Crystal, Space group, System, Method, Result, experimental value
fluorite-type CoSi2, -, under 15 GPa, r2SCAN, volume 11.7 Å³/atom, CoSi2 (Fm-3m) at ambient pressure: volume 12.87 Å³/atom (diffraction)
arsenopyrite FeAsS, -, -, PBEsol, volume 13.8 Å³/atom, volume 14.62 Å³/atom (diffraction)
ThCr2Si2-type BaPd2As2, -, +1.2% biaxial strain parallel to (001), PBEsol, "density of states within about 0.2 eV of the Fermi level 0.433 states/eV per atom; energy relative to the unstrained cell 2.316 meV/atom; mean in-plane stress, positive in tension 1.501 GPa", -
Au1 Pt1, "R-3m, #166", -, PET-OMAD-S (machine-learned potential), volume 15.9 Å³/atom, -
Ga1 In1 Se2, "I222, #23", -, PET-OMAD-S (machine-learned potential), volume 24.4 Å³/atom, -
Ge1 N8 Si5, "Pm, #6", "(001) in-plane biaxial strain of +2.25%, no out-of-plane cell relaxation", MACE-MPA-0+D3(BJ) (machine-learned potential), "energy relative to the unstrained cell 17.83 meV/atom; mean in-plane stress, positive in tension 11.20 GPa", -
HgMgO2, R3m, -, PBEsol, density 7.421 g/cm³; mean distance to the nearest neighbour 2.028 Å; lattice constant a 3.371 Å; lattice constant c 17.52 Å; mean distance from the Mg site to its 4 nearest neighbours 2.001 Å, -
wurtzite HgTe, "P6_3mc, #186", lattice parameters set to CdTe values, PBEsol, bulk modulus 44 GPa, "unstrained HgTe (zincblende, F-43m): bulk modulus 47.5 GPa (low-temperature limit)"
Se10 Ti4 Zr1, "P-3m1, #164", lattice parameters set to Hf4ZrSe10 values, PBE+D3(BJ), mean distance to the nearest neighbour 2.620 Å; mean distance from the Ti site to its 6 nearest neighbours 2.602 Å, -
Ga1 S1, -, isolated sheet, PBE+D3, ionization potential 5.81 eV, -
Au1 Bi1 Li2, "F-43m, #216", -, PBE+D3(BJ), density of states within about 0.2 eV of the Fermi level 0.127 states/eV per atom, -
S1 Se1 W1, -, "isolated sheet, +3% in-plane uniaxial strain perpendicular to the shortest lattice vector", revPBE, electron effective mass 0.33 m_e, -